Simulation summary

| Compound | Space group | Case | Functional | Remark | Result | experiment |
|---|---|---|---|---|---|---|
| FeCo9Zn2 | P4/mmm | - | PET-OMat-S (machine-learned potential) | - | min. optical phonon freq. at Γ (imag. as negative) 96.23 1/cm | - |
| calcium orthostannate | No. 139 | - | MGGAC | - | electron band mass 0.38 m0 | - |
| MnB4 | Pnnm | +1.5% uniaxial strain along [001] | r²SCAN | - | net magnetic moment μ 0.14 Bohr magnetons per atom | - |
| C₂₀H₁₄N₄ | No. 2 | P = 1.5 GPa | rVV10 | - | V/N 8.8 A^3/atom | C20H14N4 (P-1) at ambient pressure: volume 10.10 Å³/atom (150 K, diffraction) |
| LiBi₂NbO₆ | No. 146 | R3 ordering, 71% unlike pairs | HSE | doubtful: a label or description may not fit the structure that was computed | median ħω of optical transitions 7.168 eV | - |
| Au₂CdSiSe₃Te | No. 8 | - | HSE | - | calculated minimum direct band gap 0.797 eV; hole conductivity effective mass (directional harmonic mean) 0.528 m0 | - |
| C₆H₁₃ClN₂ | No. 36 | P = 1 GPa | HSE06+D3(BJ) | - | calculated minimum direct band gap 6.288 eV | - |
| Hf₂Cu₂PbSiAs₂ | No. 115 | - | r2SCAN+SOC | - | DOS within ~0.2 eV of EF 0.116 states/eV per atom | - |